According to WC, ordered In0.25Al0.75N (space group P3m1) has a volume of 11.8 Å³/atom.
At the DFT (LDA) level, Pb3S2Se (space group C2/c) (-2.4% biaxial strain parallel to (001), zero out-of-plane strain) shows an energy relative to the unstrained cell of 12.57 meV/atom and a mean in-plane stress, positive in tension of -3.509 GPa.
At the AM05 level, Ta2Ni (space group I4/mmm) shows a density of states within about 0.2 eV of the Fermi level of 0.929 states/eV per atom and a mean Fermi velocity of 3.901 10⁵ m/s.
At the hybrid DFT (HSE06) level, ordered Mg0.75Cd0.25O (space group Pmmm) shows a volume of 10.4 Å³/atom.
At the HSE12s level, MgPtPd2 (space group P4/mmm) (remark: without LO-TO splitting) shows a highest zone-center phonon frequency of 252 cm-1.
According to PBEsol+DMFT, Au3NbSe2STe (space group Cm) has a largest lasting moment of a d shell in the paramagnet of 0.071 μB and a largest instantaneous moment of a d shell of 1.696 μB.
According to DFT (r2SCAN), TaMo3CN3 (space group P3m1) (remark: doubtful: it includes the strain energy of another functional's geometry) has a formation energy of -0.25 eV/atom.
According to DFT (LDA), LiNbO3-type magnesium titanate (space group R3c) (-1% [11-20] uniaxial strain) has a volume of 9.9 Å³/atom. In the lab, unstrained MgTiO3 (R-3) shows a volume of 10.25 Å³/atom (diffraction).